Calculated properties

## W$_{3}$TiS$_{7}$Te (space group No. 156)
HSE06+D3(BJ) results
theoretical bandgap energy: 0.00 eV

## K$_{2}$CaSe$_{2}$ (space group No. 164), (10-10) in-plane biaxial strain of -0.8%
PET-OMat-S (machine-learned potential) results
energy difference ΔE with respect to the unstrained lattice: 0.301 meV/atom
⟨σ$_{∥}$⟩ (tension positive): -0.201 GPa

## Cu$_{5}$MnAs (space group No. 123)
DFT-PBEsol results
average DOS within approximately ±0.2 eV of the Fermi level: 0.546 states/eV per atom
spin polarization ratio near the Fermi energy: -27.04 %
maximum atom-resolved spin moment: 3.596 μ_B
MAE density (easy axis if positive): -0.145 MJ/m³
orbital part of the moment on the most strongly magnetic element: 0.007 μ_B

## AgRb$_{5}$O$_{2}$Se (space group No. 123), in the unit cell of Rb$_{5}$AgO$_{2}$Te
DFT-HSE06 results
mean nearest-neighbour (NN) spacing: 2.674 Å
average nearest-neighbor distance at the 12-coordinate Se site: 3.816 Å

## PbZnSe2 (space group P4/mmm), on the lattice of PbCdSe2
DFT-HSE06 results
theoretical bandgap energy: 0.00 eV

## MoTa$_{2}$Si$_{2}$C$_{5}$ (space group No. 156), P3m1 ordering, 43% unlike pairs
PET-OMAD-S (machine-learned potential) results
cell volume per atom: 12.3 A^3/atom

## Pb5SnS5Te (space group P3m1)
DFT-PBEsol results
cell volume per atom: 27.1 A^3/atom

## AgCa2AlTe4 (space group I-42m)
DFT-PBEsol results
m$_{e}$*: 0.20 m₀

## MnTe (space group No. 194)
WC results
net magnetic moment μ: 0.00 Bohr magnetons per atom

## LiNi$_{3}$ (space group No. 25)
DFT-HSE06 results
remark: doubtful: it includes the strain energy of another functional's geometry
heat of formation: -0.05 eV/atom

## ordered Sb$_{0.5}$P$_{0.5}$As$_{2}$Al$_{2}$ (space group No. 160)
DFT-r2SCAN results
average DOS within approximately ±0.2 eV of the Fermi level: 0.307 states/eV per atom

## Ta4SnC2As (space group P-6m2)
MS-B86bl results
average DOS within approximately ±0.2 eV of the Fermi level: 0.405 states/eV per atom

## Fe$_{5}$Nb$_{4}$Ge (space group No. 123)
TPSS results
average DOS within approximately ±0.2 eV of the Fermi level: 0.841 states/eV per atom
spin polarization ratio near the Fermi energy: 44.45 %
maximum atom-resolved spin moment: 1.390 μ_B

## GaIn$_{2}$P$_{2}$As (space group No. 107)
DFT-r2SCAN results
average DOS within approximately ±0.2 eV of the Fermi level: 0.499 states/eV per atom

## GaAl$_{2}$Ru$_{6}$B$_{6}$ (space group No. 12)
DFT-PBEsol results
average DOS within approximately ±0.4 eV of the Fermi level: 0.326 states/eV per atom

## Nb2MoSi2 (space group P4/mbm)
DFT-HSE06 results
cell volume per atom: 15.1 A^3/atom

## Zr$_{4}$N$_{2}$SbS (space group No. 187)
DFT-HSE06 results
cell volume per atom: 15.9 A^3/atom

## LaPtGa2 (space group Cmmm), -4.5% biaxial strain in the (010) plane
DFT-HSE06 results
theoretical bandgap energy: 0.00 eV

## TiMo$_{3}$WC$_{5}$ (space group No. 38)
DFT-r2SCAN results
theoretical density: 9.182 g/cm³
mean nearest-neighbour (NN) spacing: 2.186 Å
unit-cell parameter a: 2.810 Å
unit-cell parameter b: 2.933 Å
lattice constant c: 25.43 Å
average nearest-neighbor distance at the 6-coordinate Ti site: 2.235 Å

## Pb$_{3}$GeO$_{8}$ (space group No. 3), (001) in-plane biaxial strain of -1.5%
DFT-PBEsol results
cell volume per atom: 12.4 A^3/atom

## ordered Ti$_{0.25}$Zr$_{0.75}$O$_{2}$ (space group No. 115)
DFT-PBEsol results
cell volume per atom: 10.8 A^3/atom

## GaNa$_{2}$I$_{3}$ (space group No. 12), Immm ordering
DFT-r2SCAN results
theoretical bandgap energy: 2.88 eV

## ordered Ga$_{0.5}$Al$_{0.5}$P$_{0.5}$Sb$_{0.5}$ (space group No. 156)
DFT-r2SCAN results
elastic modulus C$_{44}$: 31.45 GPa
ν (Hill average): 0.253
H$_{V}$ (empirical estimate): 5.791 GPa
polycrystalline longitudinal elastic wave velocity v$_{l}$: 5.261 km s⁻¹
polycrystalline transverse sound velocity: 3.026 km s⁻¹
θ$_{D}$ from the mean sound velocity: 343.5 K

## rhombohedral double perovskite TaBiBa$_{2}$O$_{6}$, -2.4% axial strain in the [11-20] direction
DFT-r2SCAN results
remark: doubtful: the cells may differ in a second way, such as a distortion that only some of them made, so their differences needn't come from the stated change
theoretical smallest valence-to-conduction band gap at the same k-point: 2.788 eV
experimental value: TaBiBa2O6 (R-3): band gap 3.2 eV (film, 40 nm, optical absorption)

## TiSn3S4Se4 (space group Pm)
rev-vdW-DF2 results
cell volume per atom: 24.1 A^3/atom

## TlInF$_{6}$ (space group No. 148)
DFT-r2SCAN results
modulus of rigidity (Hill average): 17.56 GPa
polycrystalline Young's modulus (Hill): 43.17 GPa
elastic modulus C$_{11}$: 40.30 GPa
elastic modulus C$_{12}$: 6.29 GPa
elastic modulus C$_{13}$: 28.18 GPa

## AlCo$_{3}$MoV$_{3}$ (space group No. 187)
DFT-HSE06 results
remark: doubtful: it includes the strain energy of another functional's geometry
heat of formation: 0.35 eV/atom

## ordered Ga$_{0.75}$Al$_{0.25}$As$_{0.25}$Sb$_{0.75}$ (space group No. 160)
DFT-PBEsol results
cell volume per atom: 27.3 A^3/atom

## ordered Cd$_{0.4}$Hg$_{0.6}$S (space group No. 160), +2.4% axial strain in the [1-100] direction
DFT-r2SCAN results
cell volume per atom: 26.0 A^3/atom

## FeSn (space group C2/m), spins ferromagnetic
BEEF-vdW results
net magnetic moment μ: 0.88 Bohr magnetons per atom

## Mg$_{6}$Te$_{5}$Se (space group No. 12)
DFT-PBEsol results
cell volume per atom: 24.8 A^3/atom

## ordered LaCd$_{0.5}$Zn$_{0.5}$SbO (space group No. 115)
BEEF-vdW results
B$_{0}$: 54 GPa